Within PET-MAD-S 1.6 (machine-learned potential), TaSi3C4 in #156 is found to have an enthalpy of formation of -0.2 eV/atom.

Within GGA-PBE, RuCoNiPdSi8 in #160 is found to have an enthalpy of formation of -0.3 eV/atom.

Within GGA-PBE, ScMg2TaO6 in #225 is found to have an enthalpy of formation of -2.5 eV/atom.

SbB2P3 in #156 was studied in GGA-PBE, where its enthalpy of formation equals -0.1 eV/atom.

CsRbAu2O4 in Amm2 was studied in GGA-PBEsol (remark: doubtful), where its enthalpy of formation equals -0.9 eV/atom.

CoNi2Cu2 in R-3m was studied in GGA-PBEsol, where its enthalpy of formation equals 0.0 eV/atom.

ZrTi2VC4 in #47 was studied in PET-MAD-S 1.6 (machine-learned potential), where its enthalpy of formation equals -0.9 eV/atom.

WSe3 in #221 was studied in r2SCAN+D3(BJ), where its enthalpy of formation equals 0.3 eV/atom.

Within PET-OMAD-S (machine-learned potential), MoZr2TiSi8 in Amm2 is found to have an enthalpy of formation of -0.6 eV/atom.

Sn2CuO3 in #129 was studied in GGA-PBEsol (remark: doubtful: it includes the strain energy of another functional's geometry), where its enthalpy of formation equals -1.0 eV/atom.

In2GaAl2P5 in #8 was studied in MACE-MPA-0 (machine-learned potential), where its enthalpy of formation equals -0.4 eV/atom.

C14 ScMn2 was studied in GGA-PBEsol, where its enthalpy of formation equals -0.2 eV/atom.

NbW3S2Se6 in P3m1 was studied in r2SCAN+rVV10 (remark: doubtful: it includes the strain energy of another functional's geometry), where its enthalpy of formation equals -0.8 eV/atom.

Within r²SCAN, CoRh4Al5 in #83 (remark: doubtful: it includes the strain energy of another functional's geometry) is found to have an enthalpy of formation of -1.0 eV/atom.

Within GGA-PBE, YSc4N5 in #71 is found to have an enthalpy of formation of -1.8 eV/atom.

ZnSnPSb in #24 was studied in r2SCAN+rVV10+SOC (remark: doubtful: it includes the strain energy of another functional's geometry), where its enthalpy of formation equals -0.1 eV/atom.

K2AgMnF6 in #225 was studied in GGA-PBEsol, where its enthalpy of formation equals -2.3 eV/atom.

Within GGA-PBE, HfMnSi2 in #71 is found to have an enthalpy of formation of -0.7 eV/atom.

CdCu4S5 in #160 was studied in GGA-PBEsol, where its enthalpy of formation equals -0.2 eV/atom.

SnGe7Si4 in #8 was studied in r²SCAN (remark: doubtful: it includes the strain energy of another functional's geometry), where its enthalpy of formation equals 0.1 eV/atom.

Within PBE+D3(BJ), W2In2PGe in #38 is found to have an enthalpy of formation of 0.1 eV/atom.

Ge3Si in #156 was studied in GGA-PBE, where its enthalpy of formation equals 0.0 eV/atom.

Within r²SCAN, SnS2 in #122 (remark: doubtful: it includes the strain energy of another functional's geometry) is found to have an enthalpy of formation of -0.4 eV/atom. When SnS2 (P-3m1) is measured, the formation enthalpy is -150 kJ/mol (298 K, thermochemical tables).

ZrSi7C8 in P3m1 was studied in DFT-LDA, where its enthalpy of formation equals -0.2 eV/atom.